- Ba2TiSnO6 [Fm-3m, No. 225], +2.4% isotropic strain within the (001) plane: GLLB-SC calculated minimum direct band gap 4.876 eV
- KO3Br [R3m, No. 160], ε_[1-100] = +2.4%, uniaxial: GW (G0W0 from PBEsol) calculated minimum direct band gap 6.640 eV
- ordered Ge0.25Sn0.75S [Cm, No. 8], pressure: 2 GPa: HSE06@PBE calculated minimum direct band gap 1.008 eV; vs observed: Ge0.25Sn0.75S (Pnma): smallest direct gap 1.31 eV (nanostructure, diffuse reflectance)
- AgGaSeTe [I2_12_12_1, No. 24]: PBE calculated minimum direct band gap 0.354 eV